Calculated properties

ScLiF4 (space group R-3m, No. 166) by PBE -> single-crystal elastic constant C33 81.12 GPa, single-crystal elastic constant C44 40.09 GPa
GeC, nanosheet, +1.6% uniaxial strain along a shortest lattice vector by HSEsol -> IP 5.4 eV
ordered PbZr0.5Ti0.5O3 (space group Pmm2, No. 25), +1% uniaxial strain along [001] by PBE -> mean atomic volume 14 Å³ per atom
K (space group Im-3m) by revPBE -> electronic density of states near the Fermi level (within about 0.2 eV) 0.771 states/eV per atom, mean magnitude of the group velocity on the Fermi surface 8.295 10⁵ m/s, direction-averaged Drude plasma frequency 4.027 eV, orientationally averaged ρλ figure of merit 23.58 10⁻¹⁶ Ω m²; vs measured: plasma energy 3.9 eV
Sn2GeSi (space group Pmm2), -0.75% biaxial strain in the (100) plane by rSCAN -> electronic density of states near the Fermi level (within about 0.2 eV) 0.038 states/eV per atom
M'-type TaLuO4 by SCAN (remark: doubtful: it includes the strain energy of another functional's geometry) -> formation enthalpy -3.6 eV/atom
ordered MgSn0.5Ge0.5O3 (space group R3, No. 146), +6.75% shear strain between [1-100] and [0001] by rigid-ion Morse (force field) -> strain-induced change in total energy 8.493 meV atom⁻¹, shear stress 3.679 GPa
Sr2IrSnO6 (space group P4/mmm) by PBEsol -> magnetic moment per atom 0.1 Bohr magnetons per atom
WHfO5 (space group Pmn2_1, No. 31) by HSE06@PBE -> calculated energy band gap 2.6 eV
Mg3S2Se (space group P3m1) by MACE-MPA-0+D3(BJ) (machine-learned potential) -> mean atomic volume 24 Å³ per atom
ReVS2Se2 (space group P3m1, No. 156), on the lattice of TaReS2Se2 by PBE+D3(BJ) -> spin polarization ratio near the Fermi energy -19.13 %, largest atomic spin magnetic moment 0.541 Bohr magnetons
NbInO4 (space group P2/c, No. 13), +5.4% shear strain between [001] and [010] by PBE -> calculated energy band gap 3.1 eV
Mg2SiO4 (space group Fd-3m, No. 227), -2.4% uniaxial strain along [110], other dimensions held by PBEsol -> lowest q = 0 optical phonon frequency ν_opt (minus sign if imaginary) 202.3 1/cm, ⟨ε_∞⟩ 3.044, n_avg (long-wavelength limit, mean over directions) 1.745; vs measured: unstrained Mg2SiO4 (olivine): refractive index 1.651 (at 589 nm, mean index)
SnSSe (space group P63mc), +1.5% biaxial strain in the (0001) plane, other dimensions held by LDA -> calculated energy band gap 0.4 eV; vs measured: SnSSe (alloy, P-3m1): band gap 1.59 eV (nanostructure, diffuse reflectance)
Al3As2Sb (space group P3m1, No. 156), +1.5% biaxial strain in the (10-10) plane by PBEsol -> directionally averaged hole effective mass (harmonic mean) 0.213 mₑ, strain-induced change in total energy 4.369 meV atom⁻¹, mean in-plane stress (negative in compression) 1.852 GPa
Ru7Si4 (space group P-6m2) by PBE -> density ρ 8.635 g/cc, mean nearest-neighbour distance 2.427 angstrom, length of lattice vector a 4.059 angstrom, c-axis length 11.05 angstrom, mean first-shell distance at the Ru site 2.705 angstrom
ordered PbS0.5Te0.5 (space group R-3m, No. 166), +1% biaxial strain in the (11-20) plane, other dimensions held by PBEsol -> strain-induced change in total energy 2.108 meV atom⁻¹, mean in-plane stress (negative in compression) 1.163 GPa
Ga6P5As (space group Pmm2, No. 25) by PET-OMat-S (machine-learned potential) -> mean atomic volume 21 Å³ per atom
ordered Mg0.25Zn0.75O (space group P3m1, No. 156), -2.4% biaxial strain in the (11-20) plane by rigid-ion Morse (force field) -> lowest q = 0 optical phonon frequency ν_opt (minus sign if imaginary) 78.68 1/cm
Ni3CoFe4 (space group I4/mmm, No. 139), +1.5% uniaxial strain along [001] by MEAM (force field) -> mean atomic volume 12 Å³ per atom
Hg6S5Se (space group P-4m2, No. 115) by PBEsol (remark: without LO-TO splitting) -> top zone-centre optical mode 266 1/cm
Ba4FeNiO8 (space group Pc), +1.5% biaxial strain in the (001) plane by CHGNet 0.3.0 (machine-learned potential) -> strain-induced change in total energy 1.702 meV atom⁻¹, mean in-plane stress (negative in compression) 1.030 GPa
WHf2SiO8 (space group Pm, No. 6) by PET-OMat-S (machine-learned potential) -> mean atomic volume 11 Å³ per atom
rutile SnO2 (space group P4_2/mnm, No. 136), +3% uniaxial strain along [001] by LDA (VWN)+SOC -> calculated energy band gap 0.6 eV; vs measured: unstrained SnO2 (P42/mnm): band gap 3.6 eV (300 K, optical)